{"compound": "SmCuGe", "space_group": "Cmcm", "method": "DFT-PBEsol", "density of states within about 0.4 eV of the Fermi level [states/eV per atom]": 2.654, "largest spin moment on one atom [μB]": 5.508}
{"compound": "BaNb2O6", "space_group": "Pmma", "system": "-1.6% biaxial strain in the (010) plane", "method": "hybrid DFT (HSE06)", "computed band gap [eV]": 3.28, "experiment": "unstrained BaNb2O6 (C2221): band gap = 3.77 eV (powder, diffuse reflectance)"}
{"compound": "AlCoRu", "space_group": "Cmcm, orthorhombic", "method": "DFT-PBEsol", "net magnetic moment [μB/atom]": 0.63}
{"compound": "InNbP2O8", "space_group": "C2/m", "system": "at 9 GPa", "method": "PET-OMAD-S (machine-learned potential)", "volume [Å³/atom]": 12.0}